First-principles data

PtPd2Ni3Si3 (Amm2), (010) surface, 15.9 Å film / r²SCAN / N(E) within ~0.2 eV of E$_{F}$ 0.283 states/eV per atom
GeCSi$_{10}$ (Cm) / SCAN / N(E) within ~0.4 eV of E$_{F}$ 0.051 states/eV per atom
mercury zinc sulfide Hg$_{2}$Zn$_{3}$S$_{5}$ (R3m) / PET-OMat-S (machine-learned potential) (remark: without LO-TO splitting) / maximum zone-center phonon frequency (no LO-TO splitting) 319 cm⁻¹
B$_{4}$SbAs$_{3}$ (P-43m) / PET-OMAD-S (machine-learned potential) / atomic volume 14.6 Å^3/atom
Ta4MoWC2N4 (Cm) / PET-MAD-S 1.6 (machine-learned potential) / heat of formation -0.72 eV per atom
Si$_{2}$GeC (I2$_{1}$2$_{1}$2$_{1}$) / SCAN / atomic volume 15.3 Å^3/atom
Co-Cu compound Co$_{3}$Cu$_{2}$ (Immm), (001) slab, 19.0 Å thin film / vdW-DF-cx / N(E) within ~0.2 eV of E$_{F}$ 1.052 states/eV per atom / spin polarisation in the vicinity of the Fermi level -67.30 % / largest atomic spin magnetic moment 1.605 Bohr magnetons
Ir$_{2}$SbAsS$_{2}$ (P2$_{1}$), (001) slab, 17.7 Å thin film / GGA-PBE / E$_{vac}$ − E$_{VBM}$ 4.95 eV
MnAu4 (I4/m), (110) surface, 13.6 Å film / GGA-PBEsol / surface formation energy 1.42 J m⁻²
sodium bismuth oxide NaBiO$_{2}$ (C2/c), (001) slab, 4.8 Å thin film / GGA-PBEsol / electron affinity χ 2.49 eV
argutite (germanium dioxide), (100) slab, 13.3 Å thin film / PBE+D3(BJ) (remark: doubtful: it includes the strain energy of another functional's geometry) / surface formation energy 1.15 J m⁻²
tin triphosphide (SnP$_{3}$) (R-3m), (10-11) slab, 16.3 Å thin film / PET-OMat-S (machine-learned potential) / surface formation energy 0.28 J m⁻²
titanium vanadium nitride Ti$_{2}$VN$_{3}$ (I4/mmm), (110) slab, 8.3 Å thin film / r2SCAN+rVV10 / N(E) within ~0.2 eV of E$_{F}$ 0.490 states/eV per atom
Fe$_{2}$GeSi (P2$_{1}$) / MACE-MPA-0 (machine-learned potential) / atomic volume 11.7 Å^3/atom
Ni-Cu-Al compound NiCuAl$_{2}$ (P4/mmm), (110) slab, 6.2 Å thin film / GGA-PBE / surface formation energy 1.28 J m⁻²
TaSiC$_{2}$ (R3m), (11-20) slab, 4.8 Å thin film / r²SCAN / work function φ 4.43 eV
AuCd-type MoIr, (100) slab, 8.9 Å thin film / GGA-PBE / N(E) within ~0.2 eV of E$_{F}$ 0.861 states/eV per atom
Ge7SeTe6 (R3), neutral Ge vacancy (site 3 of 3), 28-atom cell, from the pure elements / GGA-PBEsol / E$_{f}$ 0.30 eV
MoAlB MAB phase (Cmcm), (001) surface, 9.3 Å film / GGA-PBEsol / surface formation energy 3.06 J m⁻²
NaLiTaNbO$_{6}$ (R3), neutral O self-interstitial, relative to the pure elements, supercell of 40 atoms / r2SCAN+rVV10 (remark: doubtful: it includes the strain energy of another functional's geometry) / E$_{f}$ 1.17 eV
Sn$_{2}$GeSeTe$_{2}$ (P3m1), (11-20) slab, 4.3 Å thin film / TPSS / E$_{vac}$ − E$_{VBM}$ 4.74 eV
D022 vanadium trialuminide / GGA-PBEsol / cell length a 3.746 Å / lattice parameter c 8.260 Å / D$_{calc}$ 3.779 g/cc / average nearest-neighbour interatomic distance 2.649 Å / smallest interatomic separation 2.649 Å; vs observed: a = 3.78, c = 8.321 Å (diffraction)
tin silicide Sn$_{3}$Si (Fmm2) / MACE-MPA-0 (machine-learned potential) / VRH shear modulus G 12.93 GPa / Hill-averaged Young's modulus 35.09 GPa / ΔH$_{mix}$ from the I4/mmm end members Si and Sn 101.1 meV/atom
iron cobalt nickel boride Fe$_{2}$CoNiB$_{2}$ (Fmm2), (110) slab, 5.3 Å thin film / GGA-PBEsol / surface formation energy 2.87 J m⁻²
AlGaAs2 (P-4m2), (100) surface, 18.3 Å film / GGA-PBE / average nearest-neighbour interatomic distance 2.478 Å / vertical distance between the film's topmost and bottommost nuclei 16.77 Å / smallest interatomic separation 2.446 Å
Cs$_{2}$GaBSe$_{6}$ (P2$_{1}$) / GGA-PBE / calculated band gap 1.68 eV
LaAuIn (P-62m), Ag substituting for Au (next to 6 In and 3 La), 1 in 9 / GGA-PBEsol / energy of substitution 0.78 eV
magnesium zinc sulfide Mg$_{4}$ZnS$_{5}$ (C2/m), (100) slab, 5.3 Å thin film / r²SCAN (remark: doubtful: it includes the strain energy of another functional's geometry) / surface formation energy 1.12 J m⁻²
CaHfO$_{2}$F$_{2}$ (R3m), (11-20) slab, 7.4 Å thin film / HSE06@PBE / E$_{vac}$ − E$_{VBM}$ 6.90 eV
Pd2GeSi (Pmn21), (100) surface, 5.2 Å film / LDA (remark: doubtful: it includes the strain energy of another functional's geometry) / surface formation energy 1.47 J m⁻²
Ge$_{3}$Si$_{3}$N$_{8}$ (Pm), neutral vacancy on the Ge sublattice (site 1 of 3), relative to the pure elements, supercell of 28 atoms / r²SCAN (remark: doubtful: it includes the strain energy of another functional's geometry) / E$_{f}$ 8.91 eV
beryllium telluride (BeTe) (F-43m) / GGA-PBEsol / cell length a 5.607 Å / D$_{calc}$ 5.147 g/cc / average nearest-neighbour interatomic distance 2.428 Å / mean Te–neighbor distance (4 nearest neighbors) 2.428 Å; vs observed: a = 5.626 Å (sphalerite, 298 K), density = 5.09 g/cm³ (zincblende, calculated density)